Simulation summary

Compound, Space group, experimental value, Method, Remark, Bulk modulus [GPa]
orthorhombic RbKCdSi, #38, -, PET-OMat-S (machine-learned potential), -, 13
trigonal Ge5Si, #157, -, GFN1-xTB (tight binding), -, 70
rock-salt HgTe, Fm-3m, HgTe (4-coordinated): bulk modulus = 42.3 GPa, HISS, -, 58
orthorhombic Ta2VNi6Zn3, #65, -, DFT-r2SCAN, -, 192
tetragonal LaAgGa2Al, #119, -, SevenNet-0 (machine-learned potential), -, 72
trigonal InGaSb2, #156, -, DFT-r2SCAN, -, 46
Cs2K2Zn4Sb3P, Cm, -, PET-MAD-S 1.6 (machine-learned potential), -, 29
tetragonal W5Ta4, #139, -, EAM (force field), -, 251
LaYO3, C2/m, -, DFT-HSE06, -, 130
rhombohedral Ta5W3, #155, -, EAM (force field), -, 225
KNaMg2Bi2, P4mm, -, DFT-PBEsol, -, 23
tetragonal Zn3SnSe4, #121, -, PET-OMAD-S (machine-learned potential), doubtful: the cell is unstable against strain in DFT, 53
tetragonal RhAuCu2, #123, -, PET-OMAD-S (machine-learned potential), -, 176
orthorhombic OsFeP2, #26, -, DFT-r2SCAN, -, 228
BP, P42/mnm, "BP (zinc blende, F-43m): bulk modulus = 174 GPa (powder, 300 K, XRD in diamond anvil cell)", DFT-r2SCAN, -, 156
tetragonal Zr5Zn4Ga, #123, -, DFT-PBEsol, -, 114